At the PBEsol level, a neutral Si vacancy (site 2 of 2) in Ge4Si in Cm (50-atom cell, Ge-rich) shows a ΔE$_{f}$ of 2.49 eV.
According to SevenNet-l3i5 (machine-learned potential), the hafnium dioxide(001) surface in Pbcn (10.4 Å film) has a surface energy γ of 1.42 J/m^2.
At the r²SCAN level, Si incorporated on the Al sublattice ($\mathrm{Si_{Al}}$) (site 1 of 3) in Mg$_{5}$Al$_{9}$ in R$\bar{3}$m (1 in 36) shows a length of lattice vector a of 5.352 Å, a lattice constant c of 32.08 Å, a mean distance between the dopant and its 6 nearest neighbours of 2.675 Å and a ΔV/V (per-atom volumes) of -0.387 %.
According to HSE06, a thin (100)-oriented layer of BaCoSi$_{2}$ (about 10 Å thick (on the ordered crystal's own axes)) has an electronic density of states near the Fermi level (within about 0.2 eV) of 0.440 states/eV per atom.
Measurements on FeSn2 (I4/mcm) find an ordered moment of 1.7 μB (for Fe, 5 K, magnetic structure in MAGNDATA). According to EV93, CuAl2-type iron distannide (remark: not the ground state) has an electronic density of states near the Fermi level (within about 0.4 eV) of 0.578 states/eV per atom, a spin polarization near the Fermi level of -25.35 % and a largest local magnetic moment (spin contribution) of 2.048 Bohr magnetons.
At the r²SCAN level, Zr$_{4}$Ir$_{4}$Si$_{3}$Ge in Pm shows an atomic volume of 16.2 Å3/atom.
At the SOGGA level, ordered Ag$_{3}$In$_{0.5}$Al$_{0.5}$ in R$\bar{3}$ shows an electronic density of states near the Fermi level (within about 0.2 eV) of 0.241 states/eV per atom.
According to HSE06, the Ba$_{3}$Mg$_{2}$As$_{4}$(010) surface in C2/m (9.1 Å film) (remark: doubtful: it includes the strain energy of another functional's geometry) has a surface energy γ of 0.74 J/m^2.
At the optB88-vdW level, Au incorporated on the Ru sublattice ($\mathrm{Au_{Ru}}$) in Nb$_{6}$MoRu in I4/mmm (1 in 4) (remark: doubtful: it includes the strain energy of another functional's geometry) shows a substitutional energy of 0.87 eV.
According to r²SCAN+SOC, Pb incorporated on the Ag sublattice ($\mathrm{Pb_{Ag}}$) (4-fold site) in YAg$_{6}$Al$_{4}$ in P$\bar{6}$m2 (1 in 18) has an electronic density of states near the Fermi level (within about 0.4 eV) of 0.268 states/eV per atom.
According to r²SCAN, a neutral S-on-Sn antisite ($\mathrm{S_{Sn}}$) in Cd$_{2}$SnS$_{2}$Se in P3m1 (24-atom cell) has a mean outward displacement of first-shell atoms from the defect site of 0.005 Å and a greatest distance moved by any host atom of 0.458 Å.
According to MACE-MPA-0 (machine-learned potential), Tl incorporated on the Ga sublattice ($\mathrm{Tl_{Ga}}$) in Pt$_{4}$Zn$_{3}$Ga in C2/m (1 in 4) has a substitutional energy of 2.01 eV.
At the LDA level, a neutral Pb vacancy ($\mathrm{V_{Pb}}$) (site 1 of 3) in ordered PbS$_{0.25}$Se$_{0.75}$ in Pmm2 (32-atom cell) (remark: doubtful) shows a total spin magnetic moment of the cell of 0.001 Bohr magnetons.
At the PBEsol level, the (10-10) surface of Ca2LaGa6 in P6/mmm (12.7 Å film) shows an electronic density of states near the Fermi level (within about 0.2 eV) of 0.809 states/eV per atom.
At the HSE06 level, ordered Ga$_{0.8}$Al$_{0.2}$Sb in I$\bar{4}$m2 shows an E$_{form}$ of -0.25 eV per atom.
At the HISS level, the ordered Mg$_{0.5}$Zn$_{0.5}$O(100) surface in P$\bar{4}$m2 (4.9 Å film) (remark: doubtful: it includes the strain energy of another functional's geometry) shows a surface energy γ of 1.33 J/m^2.
At the r²SCAN level, the lacunar spinel Ti$_{4}$GaS$_{8}$(001) surface (14.8 Å film) shows an avg. NN distance r$_{NN}$ of 2.333 Å, a height difference between the highest and lowest nuclei in the film of 12.85 Å and a closest atom–atom distance of 2.271 Å.
At the PBEsol level, the (010) surface of KNaTl2O2 in Cm (3.5 Å film) shows an ionization potential (IP) of 3.38 eV.
At the HSE03 level, the filled β-Mn-type Mo$_{3}$Pd$_{2}$N(001) surface (6.8 Å film) shows a computed band gap E$_{g}$ of 0.00 eV.
According to r²SCAN, Ge$_{10}$SnSi$_{3}$C$_{2}$ in Cm has a density of 5.013 g/cm^3, an avg. NN distance r$_{NN}$ of 2.198 Å, a length of lattice vector a of 13.17 Å, a length of lattice vector b of 7.663 Å, a lattice constant c of 7.633 Å and a ∠(a, c) of the conventional cell of 124.9 °.
According to LDA, a thin (010)-oriented layer of Ag$_{2}$PdF$_{4}$ (about 9 Å thick (on the ordered crystal's own axes), with Br for the outermost F) has an ionization potential (IP) of 5.88 eV.
According to SevenNet-0 (machine-learned potential), BaSeP2O8 in C2/m has a shear modulus (VRH average) of 25.26 GPa, a Young's modulus (Voigt–Reuss–Hill average) of 66.15 GPa, a Poisson's ratio ν$_{H}$ in the Hill approximation of 0.309, a longitudinal sound velocity v$_{l}$ (polycrystalline) of 4.847 km/s, a transverse acoustic velocity v$_{T}$ in polycrystalline form of 2.547 km/s and a θ$_{D}$^el of 348.2 K.
According to HSE06, a neutral Ga-on-In antisite in In2Ga3As4Sb in I-4m2 (30-atom cell, from the pure elements) (remark: doubtful: it includes the strain energy of another functional's geometry) has a ΔE$_{f}$ of -0.23 eV.
At the r²SCAN level, a neutral Zn vacancy ($\mathrm{V_{Zn}}$) (4-fold site) in YZn$_{3}$P$_{3}$ in P6$_{3}$/mmc (42-atom cell) shows a mean outward displacement of first-shell atoms from the defect site of 0.009 Å and a greatest distance moved by any host atom of 0.537 Å.
At the r²SCAN+rVV10 level, P incorporated on the Se sublattice ($\mathrm{P_{Se}}$) in Zr$_{3}$S$_{4}$Se$_{2}$ in P$\bar{3}$m1 (1 in 14) shows a substitutional energy of 2.44 eV.
At the vdW-DF level, a neutral C vacancy ($\mathrm{V_{C}}$) (3-fold site) in calcium squarate in I4$_{1}$/amd (36-atom cell, from the pure elements) (remark: doubtful: it includes the strain energy of another functional's geometry) shows a ΔE$_{f}$ of 0.86 eV.
At the HISS level, a neutral Ag-on-Mg antisite ($\mathrm{Ag_{Mg}}$) in Mg$_{3}$Y$_{3}$IrAgCu in P3 (27-atom cell) shows an electronic density of states near the Fermi level (within about 0.4 eV) of 0.598 states/eV per atom.
At the PBEsol level, Be incorporated on the Co sublattice ($\mathrm{Be_{Co}}$) in PdCoO$_{2}$ delafossite (1 in 7) shows a substitutional energy of -2.47 eV.
At the HSE06 level, Sm2Mo2C3 in C2/m shows a magnetization M of 1.53 Bohr magnetons per atom.
According to r²SCAN, a neutral B vacancy (site 3 of 3) in URuB4 in Cmmm (24-atom cell, from the pure elements) has a ΔE$_{f}$ of 1.44 eV.
At the PET-OMAD-S (machine-learned potential) level, Bi incorporated on the Te sublattice ($\mathrm{Bi_{Te}}$) (site 4 of 4) in Ge$_{7}$S$_{2}$SeTe$_{4}$ in Cm (1 in 12) (remark: doubtful: the cells may differ in a second way, such as a distortion that only some of them made, so their differences needn't come from the stated change) shows a substitutional energy of 1.08 eV.
According to LDA, the (100) surface of BaMg2O3 in Immm (7.1 Å film) has a computed band gap E$_{g}$ of 2.63 eV.